orthorhombic Ag8GeS6 by HSE06 => theoretical smallest direct gap 1.53 eV; vs experiment: band gap 1.39 eV (single crystal, photocurrent quantum yield spectra)
F5 Mo1 in No. 12 by r²SCANh => theoretical smallest direct gap 1.93 eV
Au2 K2 S4 Sn1 in No. 2, r2SCAN+rVV10 optimized structure by r²SCAN0 => theoretical smallest direct gap 3.84 eV
cubic double perovskite Ba2YbTaO6 by HSEsol => theoretical smallest direct gap 5.01 eV
rock-salt CaTe, r2SCAN+rVV10 optimized structure by G₀W₀@r²SCAN, plus r²SCAN's shift by spin-orbit coupling => theoretical smallest direct gap 4.14 eV
double perovskite Sr2CaWO6 in No. 14 by HSE06 => theoretical smallest direct gap 4.76 eV; vs experiment: band gap 3.51 eV (double perovskite, powder, optical gap quoted from earlier work)
Bi2 O5 Sr2 in No. 62, r2SCAN-optimized structure by an optimally tuned hybrid with spin-orbit coupling => theoretical smallest direct gap 3.85 eV
Ge2 Na2 S6 Zn1 in No. 9, r2SCAN-optimized structure by CAM-B3LYP => theoretical smallest direct gap 6.27 eV; vs experiment: band gap 3.25 eV